AM05+SOC run on BaLi4As2 (R-3m, no. 166), lattice parameters set to BaLi4Sb2 values finished: theoretical smallest direct gap = 0.785 eV
HSE06@PBE run on LuGaO3 (P63/mmc, no. 194) finished: theoretical smallest direct gap = 4.546 eV
PBEsol run on Hg2GeS4 (I-42m, no. 121) finished: theoretical smallest direct gap = 1.101 eV
revM11 run on Ag2ScAlO4 (P2/m, no. 10) finished: theoretical smallest direct gap = 9.186 eV
HSE06 run on HfNF (R-3m, no. 166) finished: theoretical smallest direct gap = 3.634 eV, hole mass (harmonic mean over directions) = 1.316 m_e, shear modulus (Hill average) = 65.54 GPa, Young's modulus (Hill average) = 176.3 GPa, elastic constant C11 = 330.6 GPa, elastic constant C12 = 162.4 GPa
HSE06+D3 run on InAlSe3 (Cmc21, no. 36), (010) biaxial strain, ε = +1.5% finished: theoretical smallest direct gap = 2.039 eV, energy relative to the unstrained cell = 3.863 meV/atom, mean in-plane stress, positive in tension = 1.610 GPa
TASK run on hafnium triselenide (P21/m, no. 11), (001) biaxial strain, ε = -3% finished: theoretical smallest direct gap = 0.665 eV
r2SCAN-L run on In2Al5Sb6As (R3m, no. 160), biaxially strained by -4.5% in the (0001) plane, cell otherwise fixed finished: theoretical smallest direct gap = 0.270 eV
HSE06 run on Li2CuTaSe2S2 (Fmm2) finished: theoretical smallest direct gap = 2.635 eV
HSE06+D3 run on C4H10N4O2 (P21/c), +3.6% shear strain between [010] and [001] finished: theoretical smallest direct gap = 5.901 eV, energy relative to the unstrained cell = 0.272 meV/atom, shear stress = 0.336 GPa
HSE06 run on potassium metatantalate (R-3, no. 148) finished: theoretical smallest direct gap = 6.251 eV, shear modulus (Hill average) = 36.18 GPa, Young's modulus (Hill average) = 94.41 GPa, energy relative to the Pm-3m structure = 20.21 meV/atom, Poisson's ratio (Hill average) = 0.305, longitudinal speed of sound in a polycrystal = 4.717 km/s [experimental value: KTaO3 (Pm-3m): smallest direct gap 4.35 eV (single crystal, spectroscopic ellipsometry), shear modulus 124 GPa, Young's modulus 316 GPa, Poisson's ratio 0.27]
HSE06+D3(BJ) run on TiZrPtS6 (P3m1, no. 156), under 3 GPa pressure finished: theoretical smallest direct gap = 0.716 eV
r2SCAN run on C3H6CrN2O6 (P21/m, no. 11), (001) biaxial strain, ε = -0.75% finished: theoretical smallest direct gap = 1.581 eV
rev-vdW-DF2 run on PtSe2O8 (C2/m, no. 12) finished: theoretical smallest direct gap = 2.015 eV
r2SCAN run on AgGaTe2 (P-4m2) (remark: doubtful: the gap is so narrow that the bands may be crossed or inverted) finished: theoretical smallest direct gap = 0.046 eV [experimental value: AgGaTe2 (I-42d): band gap 1.15 eV]
r2SCANh run on Zr2SnSSe5 (Cm, no. 8), (001) biaxial strain, ε = -0.8% finished: theoretical smallest direct gap = 1.123 eV